[DFT-r2SCAN] Mg3Ga (#221): average DOS within approximately ±0.2 eV of the Fermi level = 0.363 states/eV per atom, mean Fermi velocity ⟨v_F⟩ = 10.44 10⁵ m/s
[DFT-r2SCAN] YTiGe (100) surface (#139), film thickness 8.0 Å: average DOS within approximately ±0.2 eV of the Fermi level = 0.551 states/eV per atom, spin polarization P close to the Fermi level = 37.62 %, highest spin moment of any atom = 1.548 Bohr magnetons
[r²SCAN+SOC] Nb10Mo (001) surface (#12), film thickness 6.2 Å: average DOS within approximately ±0.2 eV of the Fermi level = 1.078 states/eV per atom
[v2-sregTM] Sn3Te (110) surface (#123), film thickness 12.3 Å (remark: doubtful): average DOS within approximately ±0.2 eV of the Fermi level = 0.458 states/eV per atom
[DFT-HSE06] ZrTi3N2 (Amm2), (010) surface, 10.4 Å film: average DOS within approximately ±0.2 eV of the Fermi level = 0.390 states/eV per atom
[DFT-HSE06] ScAu, slab cut parallel to the (110) plane, ≈14-Å-thick layer: average DOS within approximately ±0.2 eV of the Fermi level = 0.630 states/eV per atom
[DFT-r2SCAN] La3ZnAl3Si2 (P-62m): average DOS within approximately ±0.2 eV of the Fermi level = 0.342 states/eV per atom
[DFT-r2SCAN] IrSb (11-20) surface (#194), film thickness 6.0 Å: average DOS within approximately ±0.2 eV of the Fermi level = 0.776 states/eV per atom
[DFT-r2SCAN] Ag4Al3 (Immm), (100) surface, 4.6 Å film (remark: doubtful): average DOS within approximately ±0.2 eV of the Fermi level = 0.456 states/eV per atom
[DFT (LDA)] PdAu2Zn6 (C2/m), (100) surface, 4.2 Å film: average DOS within approximately ±0.2 eV of the Fermi level = 0.369 states/eV per atom
[DFT-PBEsol] Sc3PdO (Cmcm), (110) surface, 9.5 Å film: average DOS within approximately ±0.2 eV of the Fermi level = 0.786 states/eV per atom
[MS-PBEl] ordered LaIn0.5Ga0.5 (110) surface (#123), film thickness 10.7 Å: average DOS within approximately ±0.2 eV of the Fermi level = 0.873 states/eV per atom
[DFT (LDA)] W2Mo (#63): average DOS within approximately ±0.2 eV of the Fermi level = 0.494 states/eV per atom
[DFT-r2SCAN] HfMoGe (Pnma), (001) surface, 4.1 Å film: average DOS within approximately ±0.2 eV of the Fermi level = 0.869 states/eV per atom
[PBEsol+SOC] UCu2Si2 (#139): average DOS within approximately ±0.2 eV of the Fermi level = 1.404 states/eV per atom, highest spin moment of any atom = 1.712 Bohr magnetons, largest orbital moment magnitude on any atom = 2.115 Bohr magnetons; vs experiment: ordered moment 2 μB (for U, neutron powder diffraction)
[r²SCAN+rVV10] La2Ni4P3 (I-4m2), (100) surface, 3.9 Å film: average DOS within approximately ±0.2 eV of the Fermi level = 0.955 states/eV per atom
[HSE12s] BaPtGa (100) surface (#129), film thickness 11.6 Å: average DOS within approximately ±0.2 eV of the Fermi level = 0.609 states/eV per atom
[DFT-HSE06] Li2HgHF6 (C2/m), (100) surface, 5.6 Å film: average DOS within approximately ±0.2 eV of the Fermi level = 0.331 states/eV per atom
[r²SCAN+D3(BJ)-ATM] Sr2Pd (100) surface (#140), film thickness 14.9 Å (remark: doubtful): average DOS within approximately ±0.2 eV of the Fermi level = 0.421 states/eV per atom
[DFT-r2SCAN] VPd11 (Cmmm), (010) surface, 11.6 Å film: average DOS within approximately ±0.2 eV of the Fermi level = 1.228 states/eV per atom
[DFT-PBEsol] Sc3Ir2Cu (P4/mmm), (110) surface, 4.4 Å film (remark: doubtful): average DOS within approximately ±0.2 eV of the Fermi level = 0.665 states/eV per atom
[DFT (LDA)] Y3RhGa3Sn2 (#189): average DOS within approximately ±0.2 eV of the Fermi level = 0.343 states/eV per atom
[r²SCAN+SOC] YAu3Ga2 (110) surface (#12), film thickness 8.5 Å: average DOS within approximately ±0.2 eV of the Fermi level = 0.431 states/eV per atom
[HSE03] Nb5Se4 (110) surface (#87), film thickness 7.0 Å (remark: doubtful: the average over energy may be far from the value at the Fermi level itself, and can even change the other way): average DOS within approximately ±0.2 eV of the Fermi level = 0.579 states/eV per atom